Crystal  Space group  Case  Functional  Remark  Result  expt.
MoSi2-type Cr<sub>2</sub>Al  -  Ir<sub>Al</sub>, sublattice concentration 1/9  GGA-PBEsol  -  density of states N(E) averaged over approximately E<sub>F</sub> ± 0.4 eV 0.856 states/eV per atom  -
vanadium tin germanide V<sub>3</sub>SnGe<sub>5</sub>  C2, no. 5  -  r²SCAN  -  compression modulus 137 GPa  -
Mg<sub>2</sub>CdS<sub>2</sub>Se (0 1 0) surface  Cmc2<sub>1</sub>, no. 36  10.7 Å slab  HISS  -  EA 3.33 eV  -
vanadium tungsten molybdenum sulfide V<sub>2</sub>WMoS<sub>8</sub>  P3m1, no. 156  neutral interstitial vanadium, 36-atom simulation cell  r2SCAN+D3(BJ)  doubtful  density of states N(E) averaged over approximately E<sub>F</sub> ± 0.4 eV 0.361 states/eV per atom; spin polarization around the Fermi energy -1.67 %; total magnetic moment per cell 4.592 Bohr magnetons; maximum spin magnetic moment on a single atom 2.025 Bohr magnetons  -
chrome carbide  Cmcm, no. 63  Sn<sub>Cr</sub> (site 1 of 2), sublattice concentration 1/18  GGA-PBEsol  -  substitution energy 5.19 eV  -
Ti<sub>2</sub>Rh<sub>3</sub>Cu intermetallic  P-3m1, no. 164  V<sub>Rh</sub>[0] (next to 3 Cu, 6 Rh and 5 Ti), 36-atom supercell, referenced to the pure elements  r²SCAN  -  formation energy E<sub>f</sub> 2.11 eV  -
magnesium zinc oxide MgZnO<sub>2</sub>  Pna2<sub>1</sub>, no. 33  (1 0 0) surface plane, 14.1 Å slab  GGA-PBEsol  -  ionization energy 5.60 eV  -
NpOS  P4/nmm, no. 129  -  r²SCAN  -  maximum spin magnetic moment on a single atom 2.740 Bohr magnetons  -
YV<sub>2</sub>Al<sub>4</sub> intermetallic  I4/mmm, no. 139  (1 0 1) surface plane, 12.3 Å slab  SOGGA  -  computed energy band gap 0.00 eV  -
SnO2  P-3m1  -  CHGNet 0.3.0+D3(BJ) (machine-learned potential)  -  mean atomic volume 13.6 Å³ per atom  SnO2 (P42/mnm): volume = 11.97 Å³/atom (diffraction)
Nb<sub>8</sub>Au intermetallic  I4/mmm, no. 139  (1 0 1) surface plane, 6.4 Å slab  GGA-PBEsol  -  surface energy γ 2.62 J m-2  -
Ta2Mo2Se5Te3  P3m1  -  r²SCAN  -  density of states N(E) averaged over approximately E<sub>F</sub> ± 0.4 eV 0.277 states/eV per atom; spin polarization around the Fermi energy -3.92 %; maximum spin magnetic moment on a single atom 0.427 Bohr magnetons  -